First-principles data

At the TASK level, TeP2 (P-3m1) (under 1 GPa) shows a calculated VBM–CBM gap of 0.0 eV.
According to BEEF-vdW, EuRh2 (Fd-3m) (-3.6% biaxial strain in the (001) plane, other dimensions held) has a calculated VBM–CBM gap of 0.0 eV.
At the HSE06 hybrid DFT level, platinum diselenide (PtSe2) (R-3m) shows a calculated VBM–CBM gap of 0.4 eV. Experimentally, PtSe2 (1T, P-3m1) has a band gap of 0.62 eV (film, bilayer, scanning tunneling spectroscopy).
At the QSGW level, chalcopyrite magnesium silicon arsenide (I-42d) ([100], [001] shear strain component = +2.25%) shows a calculated VBM–CBM gap of 1.9 eV. In the lab, unstrained MgSiAs2 (I-42d) shows a band gap of 1.83 eV.
According to HSE06 hybrid DFT, VRuCo2 (P4/mmm) has a calculated VBM–CBM gap of 0.0 eV.
At the DFT (PBEsol) level, MgCdZn4Se6 (P3m1) shows a calculated VBM–CBM gap of 0.9 eV.
According to DFT-LDA, Ta11W (Cmmm) ((001)-plane biaxial strain: +4.5%) has a calculated VBM–CBM gap of 0.0 eV.
According to PBEsol+DMFT, NiSe2 (Pbca) (on the lattice of PdSe2) has a calculated VBM–CBM gap of 0.0 eV.
According to PBEsol+DMFT, Fe6GaSn (P-6m2) (lattice fixed to that of Fe6GaGe) has a calculated VBM–CBM gap of 0.0 eV.
At the DFT (PBEsol) level, SrHfP2O8 (P-3m1) shows a calculated VBM–CBM gap of 4.2 eV.
According to HSE06 hybrid DFT, ScGeNO2 (I212121) (lattice fixed to that of ScHfNO2) has a calculated VBM–CBM gap of 1.4 eV.
At the r2SCAN+rVV10 level, C16H4F10N4 (P-1) (under 4 GPa) shows a calculated VBM–CBM gap of 2.1 eV.
At the r2SCAN+D4+SOC level, HgCu5 (Amm2) shows a calculated VBM–CBM gap of 0.0 eV.
At the DFT (PBEsol) level, copper(II) tantalate (CuTa2O6) (Cmmm) shows a calculated VBM–CBM gap of 0.0 eV. In experiments on CuTa2O6 (phase not stated), the band gap is 2.4 eV.
According to HSE06 hybrid DFT, MnPdSeS3 (Cm) (lattice fixed to that of MnNiSeS3) has a calculated VBM–CBM gap of 0.0 eV.
According to HSE06 hybrid DFT, InB5P3Sb3 (P3m1) has a calculated VBM–CBM gap of 0.0 eV.
At the HSE06+D3 level, In5GaSe6 (Cm) shows a calculated VBM–CBM gap of 1.3 eV.
At the MN12-SX level, Al6Si5 (R-3c) (+2% strain along the [0001] axis, no transverse cell relaxation) shows a calculated VBM–CBM gap of 1.0 eV.
At the HISS level, C6H16Al2Cl4N2 (P-1) (-1% [010] uniaxial strain) shows a calculated VBM–CBM gap of 7.7 eV.
At the DFT (PBEsol) level, Sr2Mn4Si3Ge (Amm2) shows a calculated VBM–CBM gap of 0.0 eV.
According to DFT (PBEsol), magnesium tetraboride (MgB4) (Pnma) ((001)-plane biaxial strain: +3.6%) has a calculated VBM–CBM gap of 0.2 eV.
At the r2SCAN+D3(BJ) level, C2F3N (P21/c) (under 1.5 GPa) shows a calculated VBM–CBM gap of 7.3 eV.
According to MS2, Y3Sc3RhPbSi (P-6) ((0001)-plane biaxial strain: -1.2%) has a calculated VBM–CBM gap of 0.0 eV.
At the HSE06 hybrid DFT level, BaCaMg4P4 (Cmme) shows a calculated VBM–CBM gap of 1.3 eV.